First-principles data

cubic barium hexaboride in Pm-3m, no. 221 was studied in GGA-PBE, where its formation energy per atom equals -0.4 eV atom⁻¹. As measured, it has a formation enthalpy of -79.6 kcal/mol (298 K).
Within PBEsol, harmonic, on the crystal relaxed again in that, scheelite-type barium tungstate in I41/a, no. 88 is found to have a maximum phonon frequency at Γ with the non-analytical term correction of 920 cm-1.
Within PBEsol with its own U and V, tetragonal copper cobalt tin sulfide in I-42m, no. 121 (on the r2SCAN structure) is found to have a spin magnetic moment μS on the cobalt atom of 2.46 μ_B.
zinc-blende boron phosphide was studied in r2SCAN+D3, where its sound velocity, longitudinal equals 11.7 km s⁻¹, its transverse speed of sound equals 7.67 km s⁻¹ and its Debye temperature equals 1104 K. Experimentally, it has a Debye temperature of 1025 K (zincblende).
rock-salt MnO in Fm-3m was studied in DFT-LDA, where its theoretical energy gap equals 0.6 eV. When it is measured, the band gap is 3.7 eV.
MgCu2-type ZrV2 was studied in revPBE, where its formation energy per atom equals 0.0 eV atom⁻¹.
Within r²SCAN, orthorhombic GdNi in Cmcm, no. 63 is found to have a magnetic moment of 3.7 μB per atom. When it is measured, the saturation moment per atom is 3.7 μB (bulk magnetization).
Within MACE-MPA-0 (a learned potential that was trained on PBE), at its own relaxed structure and not DFT's, CsCl-type LaAg is found to have a formation energy per atom of -0.3 eV atom⁻¹.
L12 CrPt3 was studied in vdW-DF2 (remark: in its own antiferromagnetic order), where its magnetic moment equals 0.0 μB per atom. Experiment gives it a net moment of 0.63 μB/atom (from the magnetisation, on an annealed alloy).
empressite (AgTe) (on the r2SCAN+rVV10 structure) was studied in G0W0 from PBE, where its theoretical energy gap equals 0.6 eV. Measurements on it find a band gap of 0.73 eV (orthorhombic).
tetragonal cadmium telluromolybdate in P-421m, no. 113 was studied in SCAN, where its formation energy per atom equals -1.7 eV atom⁻¹.
tetragonal calcium tungstate in I41/a, no. 88 was studied in r2SCAN+D4, where its maximum phonon frequency at Γ with the non-analytical term correction equals 926 cm-1.
Within HSE, antifluorite Rb2S in Fm-3m is found to have a formation energy per atom of -1.1 eV atom⁻¹. Experiment gives it a formation enthalpy of -361 kJ/mol (298 K).
Within r2SCAN-L, orthorhombic Cs2MgGe3Se8 in P212121, no. 19 is found to have an average volume per atom of 32 Å³/atom. In the lab, Cs2MgGe3Se8 (P212121) shows a volume of 30.95 Å³/atom (293 K, diffraction).
Within LAK, alpha-tungsten is found to have a rigidity modulus μ of the isotropic aggregate of 161 GPa, a Young's modulus of a randomly oriented polycrystal of 411 GPa, an orientation-averaged Poisson's ratio of 0.277, a c11 of 536 GPa, a c12 of 192 GPa and a c13 of 192 GPa. In the lab, it shows a shear modulus of 148 GPa (approximate, sample dependent), a Young's modulus of 400 GPa (bcc), a Poisson's ratio of 0.29 (soft), a C11 of 502 GPa (single crystal, 298 K) and a C12 of 198 GPa (cubic, single crystal, 293 K).
Within RPBE, α-Mg3Bi2 in P-3m1 is found to have a theoretical energy gap of 0.0 eV. In experiments on Mg3Bi2 (amorphous), the band gap is 0.15 eV (film).